Computed values

r²SCAN predicts that the (010) surface of AlAsIn$_{2}$Sb$_{2}$ in Imm2, No. 44 (thickness t = 6.6 Å) has an electron affinity of 4.52 eV.
PW91 predicts that the (100) surface of BaO$_{4}$RuSr in I4mm, No. 107 (thickness t = 5.8 Å) has a density of states within about 0.2 eV of the Fermi level of 1.016 states/eV per atom.
GGA-PBEsol gives In substituting for Ti in TiO2 in I41/amd (under +2.4% of biaxial strain in the (001) plane, 1 in 8) a substitution energy of 7.35 eV.
GGA-PBEsol predicts that the neutral point defect V$_{\mathrm{Ag}}$ in AgCuIn$_{4}$ in I422, No. 97 (calculated in a cell of 24 atoms) has a density of states within about 0.4 eV of the Fermi level of 0.397 states/eV per atom.
r2SCAN+rVV10 gives the (11-20) surface of GaAlSb2 in P3m1 (8.8 Å film) an electron affinity of 3.99 eV.
DFT-LDA gives a nanosheet of tetragonal tin monoxide (1-layer) an ionization potential of 5.77 eV. Experimentally, SnO (P4/nmm) has an ionisation energy of 4.65 eV (film, p-type, measured in air, photoelectron spectroscopy in air).
GFN1-xTB (tight binding) predicts that the point defect P$_{\mathrm{Ge}}$ (site 1 of 2) in ordered Si$_{2.5}$Ge$_{1.5}$C in C2, No. 5 (1 out of 9) has a computed gap between filled and empty levels of 0.000 eV.
LDA (VWN) predicts that a nanosheet of rhombohedral molybdenum disulfide (2 ML) (remark: doubtful) has an electron effective mass of 0.76 m_e.
PBEsol+D3(BJ) gives the point defect Se$_{\mathrm{Cl}}$ (next to 6 K) in Cl$_{3}$K$_{2}$Na in P$\bar{3}$m1, No. 164 (+1.5% (0001) biaxial strain ({111} of the parent cubic lattice), 8.33% Se-doped) a net spin moment of the cell of 1 μB and a largest spin moment on one atom of 0.846 μB.
r²SCAN predicts that the (010) surface of MoPt2-type Pt$_{2}$V (thickness t = 3.8 Å) has a work function of 5.56 eV.
r²SCAN predicts that the (001) surface of orthorhombic zinc monoantimonide in Pbca, No. 61 (thickness t = 8.1 Å) has a mean distance to the nearest neighbour of 2.596 Å, a distance between the film's outermost nuclei of 6.063 Å and a shortest distance between two atoms of 2.581 Å.
GGA-PBEsol gives the neutral point defect V$_{\mathrm{Te}}$ in Li$_{2}$O$_{6}$TeZr in R3, No. 146 (calculated in a cell of 40 atoms) a net spin moment of the cell of 6.001 μB and a largest spin moment on one atom of 0.687 μB.
HSE gives a nanosheet of BN (boron nitride) in P$\bar{6}$m2, No. 187 (1-layer) an electron affinity of 0.96 eV. Experimentally, BN (cubic, F-43m) has an electron affinity of -0.3 eV.
GGA-PBEsol predicts that the neutral point defect H$_{\mathrm{i}}$ in β′-molybdenum trioxide (32-atom supercell, Mo-rich conditions) has a formation energy of -0.89 eV.
PET-OMAD-S (machine-learned potential) predicts that TaN (tantalum nitride) in P$\bar{6}$2m, No. 189 has a volume of 11.2 Å³/atom. Measurements on TaN (P-62m) find a volume of 11.34 Å³/atom (diffraction).
HSE06@PBE gives ordered Mg$_{0.5}$Cd$_{0.5}$Se in P6$_{3}$mc, No. 186 a computed smallest direct gap of 2.071 eV.
DFT-LDA predicts that Cl$_{6}$NiRb$_{2}$Zn in P$\bar{3}$m1, No. 164 (remark: doubtful: it includes the strain energy of another functional's geometry) has a formation energy of -1.50 eV/atom.
GGA-PBEsol gives the point defect Na$_{\mathrm{Zr}}$ in ordered Hf$_{0.25}$Zr$_{0.75}$ in P6$_{3}$/mmc, No. 194 (dopant: Na, 5.56%) a density of states within about 0.4 eV of the Fermi level of 1.020 states/eV per atom.
GGA-PBE gives the (11$\bar{2}$0) surface of wurtzite aluminum arsenide (thickness t = 6.1 Å) an electron affinity of 4.44 eV. When AlAs (F-43m) is measured, the electron affinity is 3.5 eV (approximate value).
GGA-PBE predicts that Mg3ZnSn2O8 in R-3m has a density of 5.090 g/cm³, a mean distance to the nearest neighbour of 2.027 Å, a lattice constant a of 6.159 Å, a lattice constant c of 15.01 Å, a mean distance from Zn to its 6 nearest neighbours of 2.129 Å and a mean distance from Mg to its 6 nearest neighbours of 2.106 Å.
HSE06@PBE predicts that the (010) surface of ordered Na$_{0.5}$Li$_{0.5}$AlO$_{2}$ in C2/m, No. 12 (thickness t = 5.7 Å) has an ionization potential of 6.87 eV.
GGA-PBEsol gives a nanosheet of STeTi in P3m1, No. 156 (1-layer) a work function of 5.11 eV.
PET-MAD-S 1.6 (machine-learned potential) gives the neutral point defect V$_{\mathrm{Te}}$ in S$_{3}$TaTeW in P3m1, No. 156 (relative to the pure elements, supercell of 24 atoms) (remark: doubtful: it includes the strain energy of another functional's geometry) a formation energy of 2.08 eV.
PBE+D3(BJ) gives As$_{5}$O$_{12}$Sb$_{3}$ in P1, No. 1 an electron effective mass of 1.01 m_e.
PET-OMat-S (machine-learned potential) predicts that CoCu$_{2}$Ru in P3m1, No. 156 has an elastic constant C44 of 59.65 GPa, a Poisson's ratio (Hill average) of 0.304, a longitudinal speed of sound in a polycrystal of 5.275 km/s, a transverse speed of sound in a polycrystal of 2.797 km/s and an elastic Debye temperature of 403.2 K.
r2SCAN+SOC gives NaTh in Cmmm, No. 65 (remark: doubtful: the cell and its end members may not have kept one structure) an energy of mixing from Th and Na in the Fm-3m structure of 354.2 meV/atom.
HSE06@PBE gives a sheet of Hf3SSe5 in Cm (2 layers) an ionization potential of 5.99 eV.
GGA-PBEsol gives the neutral point defect C$_{\mathrm{i}}$ in C$_{3}$NbTa$_{2}$ in P$\bar{3}$m1, No. 164 (relative to the pure elements, supercell of 24 atoms) a formation energy of 5.42 eV.
GGA-PBEsol predicts that the (110) surface of BeFeNiSi in F$\bar{4}$3m, No. 216 (thickness t = 5.7 Å) (remark: doubtful) has a work function of 5.09 eV.
PET-OMat-S+D3(BJ) (machine-learned potential) gives Cl$_{3}$I$_{3}$PbTi in P3, No. 143 a formation energy of -1.33 eV/atom.
GGA-PBEsol gives a (0001) film of ScCd3 (about 10 Å thick, with Ag for the outermost Cd) a work function of 3.87 eV.
r2SCAN+D3(BJ) predicts that the neutral point defect Te$_{\mathrm{i}}$ in rhombohedral antimony telluride (calculated in a cell of 35 atoms) has a computed widest gap near the Fermi level of 0.266 eV and a computed gap between filled and empty levels of 0.266 eV. In the lab, undoped Sb2Te3 (rhombohedral, R-3m) shows a band gap of 0.3 eV.